Computed values

Crystal  Symmetry  System  Method  Remark  Result  experimental value
TiIrZnAl  F-43m  -  PET-MAD-S 1.6 (machine-learned potential)  -  formation energy -0.65 eV/atom  -
Cr4Te5Se3  R3  -  r2SCAN  -  volume 23.1 Å³/atom  -
3R-WSe2  R3m  +1% biaxial strain in the (0001) plane, other dimensions held  rev-vdW-DF2  -  mean distance to the nearest neighbour 2.545 Å; shortest distance from Se to its first shell of neighbours 2.545 Å; longest distance from Se to its first shell of neighbours 2.546 Å  -
ordered HfGe₀.₂₅Sn₀.₇₅  P4̄3m, no. 215  on the lattice of Pb4GeSn3  r2SCAN  -  mean distance to the nearest neighbour 2.813 Å; mean distance from the Hf site to its 4 nearest neighbours 2.887 Å  -
AlKCs₂Cl₆  Fm3̄m, no. 225  -  HSE06  -  volume 30.8 Å³/atom  -
L12 Pt₃Ti  -  +2% uniaxial strain along [111], other dimensions held  HSE06  -  computed band gap 0.00 eV  -
Ir₃Pt₃V₂  P6̄m2, no. 187  -  PBEsol  -  density of states within about 0.2 eV of the Fermi level 0.799 states/eV per atom; shear modulus (Hill average) 142.7 GPa; Young's modulus (Hill average) 372.5 GPa; elastic constant C11 519.3 GPa; elastic constant C12 216.7 GPa; elastic constant C13 207.1 GPa  -
Mo₂Zr₂C₃Si  Imm2, no. 44  -  PBEsol  -  density of states within about 0.2 eV of the Fermi level 0.521 states/eV per atom  -
V2PdSi2  Immm  on the lattice of Ti2PdSi2  r2SCAN  -  density of states within about 0.2 eV of the Fermi level 0.600 states/eV per atom  -
Y₃InSc₂N₆  P3̄m1, no. 164  -  WC  doubtful: it includes the strain energy of another functional's geometry  formation energy -1.80 eV/atom  -
Sn₃S₂BrCl  Cm, no. 8  -  PBEsol  -  formation energy -0.67 eV/atom  -
Pt₂KSe₃  R3̄m, no. 166  -  HSE06  -  computed smallest direct gap 1.625 eV  -
VHfCN  P6̄m2, no. 187  -  PET-MAD-S 1.6 (machine-learned potential)  without LO-TO splitting  highest zone-center phonon frequency 757 cm-1  -
YIn2BiSeS3  Pm  -  r2SCAN+rVV10  -  computed band gap 0.52 eV  -
InAgSiTe₄  I4̄, no. 82  -  r2SCAN  -  computed band gap 1.49 eV  -
TaIrCu  Cmcm  -  r2SCAN  -  density of states within about 0.2 eV of the Fermi level 0.352 states/eV per atom  -
Al₂CdTe₄  P4/nbm, no. 125  -  MACE-MPA-0 (machine-learned potential)  -  lowest optical phonon at the zone centre (negative if imaginary) -62.08 cm⁻¹  -
MgBaO₂  Pnma, no. 62  -  LDA  -  mean electron effective mass 0.52 m_e  -
Rb2CdGeSe4  I-42m  on the lattice of K2CdGeSe4  r2SCAN  -  mean distance to the nearest neighbour 2.664 Å; mean distance from the Rb site to its 14 nearest neighbours 3.626 Å  -
KTlCu2Br2Cl2  C2  -  HSE06  -  volume 31.6 Å³/atom  -
CdBe₄Te₅  I4̄m2, no. 119  +1.6% uniaxial strain along [001]  HISS  doubtful: the k-points may have missed a band edge, or a crossing of bands  computed band gap 2.74 eV  -
2H-VTe2  P63/mmc  on the lattice of MoTe2  TM  -  net magnetic moment 0.32 μB/atom  -
Pt₅Ba  P6/mmm, no. 191  -  HSE06  -  formation energy -0.57 eV/atom  -
InCuAgSc  F4̄3m, no. 216  -  r2SCAN  -  density of states within about 0.2 eV of the Fermi level 0.364 states/eV per atom; mean Fermi velocity 6.445 10⁵ m/s; Drude plasma energy (mean over directions) 4.817 eV; resistivity times mean free path, ρλ (mean over directions) 14.20 10⁻¹⁶ Ω m²  -
rutile RuO₂  -  +2% biaxial strain in the (110) plane  PBEsol  -  phonon-limited resistivity at 300 K 38.2 μΩ cm  unstrained RuO2 (P42/mnm): resistivity = 50 μΩ cm (approximate value)
SnNiPdZr  F4̄3m, no. 216  -  PBEsol  -  formation energy -0.63 eV/atom  -
InLi₂RbBr₅Cl  P1, no. 1  at 4 GPa  HSE06  -  computed smallest direct gap 4.383 eV  -
BaSeSO₆  R3, no. 146  -  DSH  -  computed band gap 7.22 eV  -
Mo₃HfN₄  Pm3̄m, no. 221  -  HSE06  -  density of states within about 0.2 eV of the Fermi level 0.563 states/eV per atom  -
ZnCN2  I-42d  at 6 GPa  LDA  -  volume 11.2 Å³/atom  ZnCN2 (I-42d) at ambient pressure: volume = 13.16 Å³/atom (293 K, diffraction)
Ru₂MoTi₃  P4/mmm, no. 123  -  r2SCAN  -  density of states within about 0.4 eV of the Fermi level 0.652 states/eV per atom  -
TiP-type ZrAs  -  started as P63/mmc  r2SCAN  -  volume 20.5 Å³/atom  volume = 20.16 Å³/atom (diffraction)